DFT results

formula  space group  system  experimental value  functional  remark  result
K2Ag2ThS4  C2/m  -0.8% uniaxial strain along [100]  -  hybrid DFT (HSE06)  without LO-TO splitting  highest zone-center phonon frequency 287 cm⁻¹
bismuth tungsten oxide  Aea2  at 6 GPa  -  hybrid DFT (HSE06)  -  calculated band gap 2.86 eV
ordered Sc0.5Al0.5N  P3m1  -2.25% uniaxial strain along [11-20]  -  DFT (PBEsol)  without LO-TO splitting  highest zone-center phonon frequency 672 cm⁻¹
Al8PAs3Sb4  R3m  -  -  DFT (PBEsol)  -  hole mass (harmonic mean over directions) 0.267 m_e; shear modulus (Hill average) 33.43 GPa; Young's modulus (Hill average) 85.06 GPa; elastic constant C11 111.8 GPa; elastic constant C12 38.70 GPa
Cu2ZrTe3  C2/m  -  -  MACE-MPA-0 (machine-learned potential)  -  lowest optical phonon at the zone centre (negative if imaginary) 40.56 cm⁻¹
ordered In0.5Al0.5Sb  R3m  +1.5% biaxial strain in the (0001) plane  -  hybrid DFT (HSE06)  -  calculated band gap 0.97 eV
Zr2NbCo2  Immm  +1.2% biaxial strain in the (001) plane  -  hybrid DFT (HSE06)  -  volume 16.8 Å³ per atom
Mg3NBi  Pm-3m  at 5 GPa  -  PBEsol+D3(BJ)  -  calculated band gap 0.78 eV
Ga3In2P4Sb  Imm2  -  -  DFT (r2SCAN)  -  density 4.741 g/cm³; mean distance to the nearest neighbour 2.465 Å; lattice constant a 4.054 Å; lattice constant b 4.077 Å; lattice constant c 29.01 Å; mean distance from the P site to its 4 nearest neighbours 2.459 Å
CaMgAsBr  P4/nmm  -  -  DFT-LDA  -  mean electron effective mass 0.20 electron masses
B20-type rhodium monogermanide  -  -  -  DFT (PBEsol)  doubtful: the average over energy may be far from the value at the Fermi level itself, and can even change the other way  density of states within about 0.2 eV of the Fermi level 0.259 states/eV per atom
Sr3Ti2ZrO9  P-3m1  -2.4% biaxial strain in the (0001) plane  -  PET-OMAD-S+D3(BJ) (machine-learned potential)  -  volume 11.9 Å³ per atom
Ta2Nb2CN  P3m1  +2% biaxial strain in the (0001) plane  -  optB86b-vdW  -  volume 14.1 Å³ per atom
W3VC4  P-6m2  -  -  HISS  -  calculated band gap 0.00 eV
W3V  P4/mmm  -  -  vdW-DF  -  mean Fermi velocity 6.810 10⁵ m/s
Zr2MoRh  P4/mmm  -  -  DFT (r2SCAN)  -  resistivity at 300 K 28.8 μΩ cm
Cd2Zn3Se4Te  R3m  on the lattice of Mg2Zn3Se4Te  -  SevenNet-0 (machine-learned potential)  without LO-TO splitting  highest zone-center phonon frequency 214 cm⁻¹
PbAu2ZnGa  P3m1  -  -  HSE03  -  calculated band gap 0.00 eV
K4CdP2  R-3m  -  a = 5.681 Å (single crystal, single-crystal X-ray diffraction)  DFT (r2SCAN)  -  lattice constant a 5.682 Å; lattice constant c 27.10 Å; density 2.174 g/cm³; mean distance to the nearest neighbour 2.915 Å
CdHg6Te7  R3m  -  -  DFT (PBEsol)  -  shear modulus (Hill average) 14.11 GPa; Young's modulus (Hill average) 38.05 GPa; elastic constant C11 65.43 GPa; elastic constant C12 32.64 GPa; elastic constant C13 28.06 GPa; elastic constant C33 69.26 GPa
BeCd3Te4  P3m1  -  -  AM05  -  calculated band gap 0.94 eV
LaTiCu2Ga  I-4m2  -  -  MS-PBEl  -  density of states within about 0.2 eV of the Fermi level 0.831 states/eV per atom
TaNbFe  Imma  -  -  PET-OMat-S (machine-learned potential)  -  volume 16.0 Å³ per atom
BaMgB2O5  C2  +1% biaxial strain in the (100) plane, other dimensions held  -  HSE12s  -  calculated smallest direct gap 6.718 eV; energy relative to the unstrained cell 1.134 meV/atom; mean in-plane stress, positive in tension 1.364 GPa
SnPbS4  P3m1  1 + 1 superlattice  -  PET-OMAD-S+D3(BJ) (machine-learned potential)  -  volume 21.5 Å³ per atom
ordered Si0.5Ge0.5  P3m1  at 3 GPa  -  PET-OMAD-S (machine-learned potential)  -  volume 20.5 Å³ per atom
Cs2CuCl  Cmcm  -  -  DFT (PBEsol)  -  lowest optical phonon at the zone centre (negative if imaginary) 14.57 cm⁻¹
K2ZrF6  P-31m  -  K2ZrF6 (Cmcm): volume 14.46 Å³/atom (diffraction)  DFT (PBEsol)  -  volume 18.1 Å³ per atom
Al4Te2SeS  R3m  -  -  HISS  -  calculated band gap 2.09 eV
IrPtAl2  Cmme  on the lattice of IrCuAl2  -  DFT (PBEsol)  -  density of states within about 0.2 eV of the Fermi level 0.425 states/eV per atom
LaAuZn3  I4mm  -  -  r²SCAN+SOC  -  volume 20.0 Å³ per atom
KIrS2  R-3m  -  -  DFT (PBEsol)  -  elastic constant C13 43.37 GPa; elastic constant C33 84.52 GPa; elastic constant C44 36.43 GPa; Poisson's ratio (Hill average) 0.261; longitudinal speed of sound in a polycrystal 4.621 km/s; transverse speed of sound in a polycrystal 2.627 km/s